When W3MoSe4S4 in Pm is calculated with PBE+D3(BJ), the ΔHf is -0.8 eV atom⁻¹.
We ran DFT-PBEsol on MgCdZn₆O₈ in #8 and found that its mean atomic volume is 12 Å^3/atom.
When a neutral vacancy on the Al sublattice (5-fold site) in Al₂O₃ (alumina) in #160 (35-atom cell) is calculated with DFT (LDA), the total spin moment per cell is 2.926 μ_B and the largest atomic spin magnetic moment is 0.482 μ_B.
We ran r2SCAN+rVV10 on the (110) facet of L10 PdNi in #123 (5.6 Å film) and found that its net magnetic moment μ is 0.6 μB/atom.
We ran HSE06@PBE on SnGeBi₄Te₈ in #12 and found that its calculated lowest direct band-gap energy E_dir is 0.678 eV.
When the (11-20) surface of ferroelectric LiTaO3 in R3c (7.8 Å film) is calculated with DFT-PBE, the specific surface energy is 1.3 J/m².
We ran AM05 on substitutional Sb on the Ge site in ThNi₂Ge₂ in #139 (under +0.75% of biaxial strain in the (001) plane (on the ordered crystal's own axes), 10% Sb) and found that its average DOS within approximately ±0.4 eV of the Fermi level is 0.563 states/eV per atom.
We ran DFT (LDA) on InAlCTe in R3m and found that its me* is 0.10 m₀.
When a neutral vacancy on the P sublattice in a sheet of Cu₂WP₂Cl₂ (28-atom cell, from the pure elements) is calculated with DFT-r2SCAN, the E_f is 1.6 eV.
When TiSiO₄ (titanium orthosilicate) in #65 is calculated with DFT-PBE, the mh* (harmonic average over directions) is 1.896 m₀, the Hill shear modulus is 145.3 GPa, the VRH-averaged elastic modulus E is 362.9 GPa, the Poisson's ratio (Voigt–Reuss–Hill average) is 0.249 and the longitudinal sound speed in the polycrystalline material is 10.22 km/s.
We ran DFT-HSE06 on HfTiSn₂O₈ in #44 and found that its calculated bandgap energy is 3.6 eV.
When the (010) facet of ZrTiN₂ in #59 (8.8 Å film) is calculated with RPBE (remark: doubtful: it includes the strain energy of another functional's geometry), the specific surface energy is 1.0 J/m².
Experimentally, TiO2 (anatase, I41/amd) has a smallest direct gap of 3.98 eV (experiment quoted from earlier work). When TiO₂ (titanium dioxide) in #180 is calculated with DFT-PBE, the calculated lowest direct band-gap energy E_dir is 3.393 eV.
When the (100) facet of HInO₂ in #31 (11.7 Å film) is calculated with DFT-r2SCAN, the EA is 4.4 eV.
We ran DFT-PBE on a neutral vacancy on the O sublattice (next to 1 Hf, 1 O and 2 Si) in HfTiSi₂O₈ in #65 (24-atom cell) and found that its average outward displacement of the defect's nearest neighbors is 0.170 angstrom and its largest displacement of a host atom is 0.392 angstrom.
Experiment gives Ga2O3 (C2/m) a volume of 10.44 Å³/atom (273 K, diffraction). We ran DFT-PBE on beta-Ga2O3 in C2/m and found that its mean atomic volume is 11 Å^3/atom.
When Cd₂In₃AlO₈ in #166 is calculated with DFT-PBEsol, the ΔHf is -1.8 eV atom⁻¹.
We ran DFT (LDA) on the (100) facet of Ag₅Cl₃Br₂ in #71 (5.9 Å film) and found that its calculated bandgap energy is 0.3 eV.
Measurements on Ti (P63/mmc) find a work function of 4.33 eV (clean surface in vacuum). We ran DFT-PBE on the (110) facet of face-centered cubic titanium (5.7 Å film) and found that its work function Φ is 2.6 eV.
When the (112̄0) facet of VGe₂Sb in #160 (3.6 Å film) is calculated with LDA+SOC, the ionization potential is 4.9 eV.
We ran DFT-PBE on the (100) facet of CoNiSi₂ in #31 (4.8 Å film) and found that its mean NN distance is 2.243 angstrom, its z_max − z_min of the slab's atomic positions is 3.067 angstrom and its min. internuclear distance is 2.225 angstrom.
When neutral O in an interstitial position in Te (tellurium) in #5 (under -2% of biaxial strain in the (11-20) plane, 24-atom cell, from the pure elements) is calculated with MACE-MPA-0+D3(BJ) (machine-learned potential), the E_f is -0.6 eV.
When CoMg₂Zn₂O₅ in #44 is calculated with DFT-PBE, the net magnetic moment μ is 0.3 μB/atom.
We ran PET-OMat-S (machine-learned potential) on IrPd₃ in #221 and found that its mean atomic volume is 15 Å^3/atom.